First-principles data

1T'-MoTe₂ | r2SCAN+rVV10 | computed band gap: 0.00 eV; vs measured: MoTe2 (P21/m): band gap = 0.01 eV (film, 1 layer, Arrhenius fit of resistance near charge neutrality)
ordered Ga₀.₅Al₀.₅N (space group Pmn2₁), (100)-oriented surface, 4.8 Å film | PBE | computed band gap: 1.56 eV
W, slab cut parallel to the (001) plane, about 14 Å thick | PBE | computed band gap: 0.00 eV
ordered Mg₀.₅Zn₀.₅O (space group P4̄m2) | LDA | computed band gap: 1.82 eV; vs measured: Mg0.5Zn0.5O (alloy): band gap = 4.5 eV (film)
InGaAlAs3 (space group P3m1) | PBEsol+D3 | computed band gap: 0.00 eV
galena (PbS) (space group Fm-3m) | LDA (VWN) | computed band gap: 0.35 eV; vs measured: band gap = 0.41 eV (powder, diffuse reflectance)
monoclinic HfO2 (space group P21/c), (001) surface, 7.9 Å film | PBE | computed band gap: 4.30 eV; vs measured: bulk HfO2 (monoclinic, P21/c): band gap = 5.7 eV
As₂Ga₃Sb (space group Cc), (010)-oriented surface, 7.1 Å film | HSE06@PBE | computed band gap: 1.46 eV
AgCoO₂ (space group R3̄m), (112̄0)-oriented surface, 4.3 Å film | r2SCAN (remark: doubtful: so small a gap may close between the k-points) | computed band gap: 0.10 eV
Al₂Ba₃Nb₂O₁₂Sr (space group I4mm) | HSE06@PBE | computed band gap: 2.43 eV
Cs₄I₁₂Pb₃Sn (space group Im3̄m) | PBEsol | computed band gap: 0.88 eV
MgCu2O3 (space group Pmmn), (100) surface, 8.0 Å film | LDA | computed band gap: 0.18 eV; vs measured: bulk MgCu2O3 (Pmmn): band gap = 1.0 eV
CsCuZrN2 (space group P-4m2) | PBE | computed band gap: 0.44 eV
CuNaSe (space group P4/nmm), (100)-oriented surface, 10.1 Å film | PBE+D4 (remark: doubtful: the gap is so narrow that the bands may be crossed or inverted) | computed band gap: 0.04 eV
BiClTe (space group P6₃mc), isolated sheet, 1 layer | PBE+D3(BJ) | computed band gap: 1.87 eV; vs measured: bulk BiClTe (polar hexagonal layered, P63mc): band gap = 0.7 eV (optical spectroscopy)
Mg2TeSe (space group P-4m2) | GW (G0W0@PBEsol) | computed band gap: 3.10 eV